{"compound": "bcc Ni", "method": "WC", "electronic density of states near the Fermi level (within about 0.2 eV) [states/eV per atom]": 1.715, "average Fermi velocity [10⁵ m/s]": 2.588, "spin polarization near the Fermi level [%]": -67.51, "maximum atom-resolved spin moment [μB]": 0.595, "measured": "Ni (Fm-3m): ordered moment = 0.6 μB (for Ni, reduced to saturation at 0 K)"}
{"compound": "β-WB", "space_group": "Cmcm", "system": "pressurized to 20 GPa", "method": "MS2", "electronic density of states near the Fermi level (within about 0.2 eV) [states/eV per atom]": 0.370, "average Fermi velocity [10⁵ m/s]": 7.129}
{"compound": "TiZrSiGe", "space_group": "Pm", "system": "pressurized to 12 GPa", "method": "LDA", "electronic density of states near the Fermi level (within about 0.2 eV) [states/eV per atom]": 0.251}
{"compound": "half-Heusler SnAuMg", "space_group": "F-43m", "method": "GGA-PBE", "electronic density of states near the Fermi level (within about 0.2 eV) [states/eV per atom]": 0.341, "average Fermi velocity [10⁵ m/s]": 10.03}
{"compound": "CrTi3ZrN5", "space_group": "I4mm", "method": "GGA-PBE", "electronic density of states near the Fermi level (within about 0.2 eV) [states/eV per atom]": 0.381, "spin polarization near the Fermi level [%]": -12.74, "maximum atom-resolved spin moment [μB]": 2.087}
{"compound": "NbTiSr2O6", "space_group": "P4/mmm", "method": "GGA-PBE", "electronic density of states near the Fermi level (within about 0.2 eV) [states/eV per atom]": 0.193}
{"compound": "SnTl2Ca", "space_group": "P4/mmm", "method": "AM05", "electronic density of states near the Fermi level (within about 0.2 eV) [states/eV per atom]": 0.516}
{"compound": "Cu3Co", "space_group": "Pmmm", "method": "LDA", "electronic density of states near the Fermi level (within about 0.2 eV) [states/eV per atom]": 0.838, "average Fermi velocity [10⁵ m/s]": 3.034, "spin polarization near the Fermi level [%]": -59.88, "maximum atom-resolved spin moment [μB]": 1.337}
{"compound": "WMoO5", "space_group": "I4mm", "system": "pressurized to 5 GPa", "method": "rev-vdW-DF2", "electronic density of states near the Fermi level (within about 0.2 eV) [states/eV per atom]": 0.420}
{"compound": "VHfSi2", "space_group": "R-3m", "method": "GGA-PBE", "electronic density of states near the Fermi level (within about 0.2 eV) [states/eV per atom]": 0.837, "average Fermi velocity [10⁵ m/s]": 2.703}
{"compound": "TaN", "space_group": "P6_3/mmc", "system": "lattice parameters set to MoN values", "method": "AM05", "electronic density of states near the Fermi level (within about 0.2 eV) [states/eV per atom]": 0.201}
{"compound": "B1 InAs", "method": "RPBE", "electronic density of states near the Fermi level (within about 0.2 eV) [states/eV per atom]": 0.621, "average Fermi velocity [10⁵ m/s]": 7.920}
{"compound": "In2BSb3", "space_group": "P-3m1", "system": "+1% biaxial strain in the (11-20) plane", "method": "GGA-PBEsol", "electronic density of states near the Fermi level (within about 0.2 eV) [states/eV per atom]": 0.441, "direction-averaged in-plane stress σip (positive for tension) [GPa]": 0.928}
{"compound": "Na2Ag2PF", "space_group": "P4mm", "system": "pressurized to 10 GPa", "method": "r²SCAN", "electronic density of states near the Fermi level (within about 0.2 eV) [states/eV per atom]": 0.228}
{"compound": "Au2CaSi2", "space_group": "I4/mmm", "system": "lattice parameters set to CaNi2Si2 values", "method": "LDA", "electronic density of states near the Fermi level (within about 0.2 eV) [states/eV per atom]": 0.229}
{"compound": "TiNbO4", "space_group": "Cmmm", "system": "-3% biaxial strain in the (100) plane", "method": "GGA-PBEsol", "electronic density of states near the Fermi level (within about 0.2 eV) [states/eV per atom]": 0.487, "strain energy [meV/atom]": 39.90, "direction-averaged in-plane stress σip (positive for tension) [GPa]": -20.69}
{"compound": "VTaSe5", "space_group": "I4mm", "system": "pressurized to 4 GPa", "method": "rev-vdW-DF2", "electronic density of states near the Fermi level (within about 0.2 eV) [states/eV per atom]": 0.654}
{"compound": "hcp Cd", "method": "LDA", "electronic density of states near the Fermi level (within about 0.2 eV) [states/eV per atom]": 0.246, "average Fermi velocity [10⁵ m/s]": 13.16}
{"compound": "La2ScTiO6", "space_group": "P4/mmm", "method": "GGA-PBE", "electronic density of states near the Fermi level (within about 0.2 eV) [states/eV per atom]": 0.485, "spin polarization near the Fermi level [%]": 20.77}
{"compound": "NiFeB", "space_group": "Fmmm", "system": "biaxially strained by -3% in the (010) plane, cell otherwise fixed", "method": "LDA", "electronic density of states near the Fermi level (within about 0.2 eV) [states/eV per atom]": 0.789, "spin polarization near the Fermi level [%]": -13.69, "maximum atom-resolved spin moment [μB]": 1.742}
{"compound": "Ni2Pt3Ge2Si3", "space_group": "Cmmm", "system": "pressurized to 16 GPa", "method": "GGA-PBE", "electronic density of states near the Fermi level (within about 0.2 eV) [states/eV per atom]": 0.427}
{"compound": "ZnAgLuPr", "space_group": "P4mm", "method": "GGA-PBEsol", "remark": "doubtful", "electronic density of states near the Fermi level (within about 0.2 eV) [states/eV per atom]": 2.747, "spin polarization near the Fermi level [%]": 77.84, "maximum atom-resolved spin moment [μB]": 2.125}
{"compound": "NiMnP", "space_group": "P-62m", "system": "+0.8% equibiaxial strain in (10-10)", "method": "GGA-PBEsol", "electronic density of states near the Fermi level (within about 0.2 eV) [states/eV per atom]": 0.608, "spin polarization near the Fermi level [%]": -63.78, "maximum atom-resolved spin moment [μB]": 2.291, "strain energy [meV/atom]": 1.302, "direction-averaged in-plane stress σip (positive for tension) [GPa]": 2.522}
{"compound": "L12 Fe3Ni", "space_group": "Pm-3m", "method": "r²SCAN", "electronic density of states near the Fermi level (within about 0.2 eV) [states/eV per atom]": 0.978, "spin polarization near the Fermi level [%]": -74.12, "maximum atom-resolved spin moment [μB]": 2.903}
{"compound": "L11 CuNi", "method": "GGA-PBE", "remark": "doubtful", "electronic density of states near the Fermi level (within about 0.2 eV) [states/eV per atom]": 0.835}
{"compound": "RuZrSi", "space_group": "P-62m", "method": "r²SCAN", "electronic density of states near the Fermi level (within about 0.2 eV) [states/eV per atom]": 0.421}
{"compound": "VTiO4", "space_group": "I-4m2", "system": "+1.2% equibiaxial strain in (001)", "method": "GGA-PBE", "electronic density of states near the Fermi level (within about 0.2 eV) [states/eV per atom]": 0.555, "spin polarization near the Fermi level [%]": 94.81, "maximum atom-resolved spin moment [μB]": 0.972, "strain energy [meV/atom]": 2.589, "direction-averaged in-plane stress σip (positive for tension) [GPa]": 3.270}
{"compound": "CuNd2O4", "space_group": "I4/mmm", "system": "+0.75% equibiaxial strain in (001)", "method": "GGA-PBEsol", "electronic density of states near the Fermi level (within about 0.2 eV) [states/eV per atom]": 1.686, "spin polarization near the Fermi level [%]": 95.38, "maximum atom-resolved spin moment [μB]": 2.754, "strain energy [meV/atom]": 1.784, "direction-averaged in-plane stress σip (positive for tension) [GPa]": 2.990, "measured": "CuNd2O4 (I4/mmm): ordered moment = 1.3 μB (for Nd, roughly, at 0.4 K, by neutron scattering, on a single crystal)"}
{"compound": "Ag2TiBaSb4", "space_group": "P4mm", "method": "GGA-PBEsol", "electronic density of states near the Fermi level (within about 0.2 eV) [states/eV per atom]": 0.557}
{"compound": "AgGaO2", "space_group": "P4/mmm", "method": "optB86b-vdW+U", "remark": "doubtful", "electronic density of states near the Fermi level (within about 0.2 eV) [states/eV per atom]": 0.214}
{"compound": "TiSSe", "space_group": "P3m1", "method": "optB88-vdW", "electronic density of states near the Fermi level (within about 0.2 eV) [states/eV per atom]": 0.244, "average Fermi velocity [10⁵ m/s]": 3.572}
{"compound": "SbBP2", "space_group": "R3m", "method": "MS2", "electronic density of states near the Fermi level (within about 0.2 eV) [states/eV per atom]": 0.268, "average Fermi velocity [10⁵ m/s]": 5.581}